We ran HSE06 on orthorhombic V2CrAlO6 (space group Ibca, #73) and found that its mean atomic volume is 9.8 A^3/atom.
We ran r2SCAN on rhombohedral Mo2Ti6Sc2NaN11 (space group R-3m, #166) and found that its mean atomic volume is 10.0 A^3/atom.
We ran r2SCAN on trigonal Pt2NiBa2 (space group P-3m1, #164) and found that its mean atomic volume is 32.0 A^3/atom.
We ran r2SCANh on hexagonal Al7In8CuO24 (space group P-6m2, #187) and found that its mean atomic volume is 10.8 A^3/atom.
We ran r2SCAN on rhombohedral YLiTe2 (space group R-3m, #166) and found that its mean atomic volume is 29.0 A^3/atom.
When triclinic InFe15CaSi15O48 (space group P1, #1) is calculated with r2SCAN+U, the mean atomic volume is 11.1 A^3/atom.
When orthorhombic NiPSe (space group Pbca, #61) is calculated with r2SCAN, the mean atomic volume is 15.8 A^3/atom.
When monoclinic CuNa11C12O12N12 (space group C2, #5) is calculated with r2SCAN, the mean atomic volume is 10.6 A^3/atom.
We ran r2SCAN on orthorhombic Ir3CoTc4 (space group Amm2, #38) and found that its mean atomic volume is 13.7 A^3/atom.
We ran r2SCAN+rVV10 on tetragonal Ga3Ir4Cs (space group P4/mmm, #123) and found that its mean atomic volume is 21.4 A^3/atom.
When VLuO3 perovskite is calculated with r2SCAN, the mean atomic volume is 10.9 A^3/atom.
When tetragonal Al2RuCo (space group P4/mmm, #123) is calculated with r2SCAN, the mean atomic volume is 12.4 A^3/atom.
When triclinic Ti5CsO8 (space group P1, #1) is calculated with r2SCAN, the mean atomic volume is 13.0 A^3/atom.
When α-Be17Ti2 is calculated with r2SCAN+rVV10, the mean atomic volume is 8.7 A^3/atom.
When trigonal Sn2Pt3Rh7 (space group P-3m1, #164) is calculated with r2SCAN, the mean atomic volume is 15.1 A^3/atom.
When rhombohedral W2V2O11 (space group R-3m, #166) is calculated with r2SCAN+D4, the mean atomic volume is 13.9 A^3/atom.
We ran r2SCAN on Ti2NCl2 (space group P-3m1) and found that its mean atomic volume is 15.8 A^3/atom.
We ran r2SCAN on SnV(BO3)2 (space group R-3) and found that its mean atomic volume is 9.8 A^3/atom.
We ran r2SCAN on monoclinic AlAsO4 (space group P2_1/c, #14) and found that its mean atomic volume is 11.4 A^3/atom. Experiment gives AlAsO4 (P3121) a volume of 13.66 Å³/atom (diffraction).
When CaZrP2 (space group R-3m) is calculated with r2SCAN, the mean atomic volume is 21.3 A^3/atom.
We ran r2SCAN on triclinic Cr6Lu3LaO24 (space group P-1, #2) and found that its mean atomic volume is 18.4 A^3/atom.
We ran r2SCAN+rVV10 on cubic ThRaO3 (space group Pm-3m, #221) and found that its mean atomic volume is 19.2 A^3/atom.
We ran r2SCAN on Mn8Pd15Ge8F (space group F-43m) and found that its mean atomic volume is 14.8 A^3/atom.
When monoclinic ordered In0.5Al0.5P (space group Cm, #8) is calculated with r2SCAN, the mean atomic volume is 23.0 A^3/atom.
We ran HSE06 on tetragonal Hg2CuPCl2 (space group I-42d, #122) and found that its mean atomic volume is 26.8 A^3/atom.
We ran r2SCAN on triclinic AgLu23SrBa11O48 (space group P1, #1) and found that its mean atomic volume is 14.9 A^3/atom.
We ran r2SCAN+rVV10 on rhombohedral Ti2Te3 (space group R-3, #148) and found that its mean atomic volume is 25.1 A^3/atom.
When monoclinic IrSi2 (space group C2/m, #12) is calculated with PBEsol, the mean atomic volume is 14.7 A^3/atom.
We ran r2SCAN on tetragonal NpRb2O4 (space group I4/mmm, #139) and found that its mean atomic volume is 18.6 A^3/atom.
When orthorhombic MoTa2N5 (space group Cmcm, #63) is calculated with r2SCAN+rVV10, the mean atomic volume is 12.5 A^3/atom.
We ran r2SCAN on monoclinic GdLa23O31Cl8F (space group Cm, #8) and found that its mean atomic volume is 20.0 A^3/atom.
When monoclinic Ru4Th3Ac (space group P2_1/m, #11) is calculated with r2SCAN, the mean atomic volume is 23.1 A^3/atom.